PtSSe in P3m1, P3m1 order with 38% unlike pairs / PBE+D3(BJ) / mean atomic volume: 19.7 Å^3/atom
stannite-type SnZnCu2Se4, +3% biaxial strain in the (001) plane / DFT-PBE / mean atomic volume: 24.4 Å^3/atom [lab value: unstrained SnZnCu2Se4 (I-42m): volume 22.93 Å³/atom (diffraction)]
Sn3Ag2Au in Fmm2, -3% uniaxial strain along [100] / DFT-PBEsol / mean atomic volume: 21.0 Å^3/atom
wurtzite ZnS in P6_3mc / DFT-PBE / mean atomic volume: 20.2 Å^3/atom [lab value: volume 19.81 Å³/atom (diffraction)]
PbCdSSe in R3m / DFT-PBE / mean atomic volume: 25.2 Å^3/atom
ordered Sc0.25In0.5Al0.25N in C2/m / MACE-MPA-0 (machine-learned potential) / mean atomic volume: 11.5 Å^3/atom
gamma′-Co3Ti / WC (remark: doubtful) / mean atomic volume: 11.1 Å^3/atom [lab value: volume 11.38 Å³/atom (diffraction)]
BeSbSe3 in R-3 / PBE+D3(BJ) / mean atomic volume: 22.1 Å^3/atom
PbZrBa2O6 in P4/mmm / DFT-PBE / mean atomic volume: 15.8 Å^3/atom
ordered Al0.5Ga1.5O3 in Cm / DFT-PBE / mean atomic volume: 10.7 Å^3/atom
Ga2CuLa in Cmmm, at 9 GPa / DFT-PBEsol / mean atomic volume: 18.1 Å^3/atom
ordered LiCl0.5I0.5 in R-3m, -3.6% biaxial strain in the (10-10) plane / DFT (LDA) / mean atomic volume: 19.1 Å^3/atom